DFT results

1. anatase IrO₂ (I4₁/amd, #141): GGA-PBEsol cell volume per atom 12.0 Å^3/atom [expt.: IrO2 (P42/mnm): volume = 10.68 Å³/atom (diffraction)]
2. NaCaSb (Pnma): r²SCAN cell volume per atom 29.1 Å^3/atom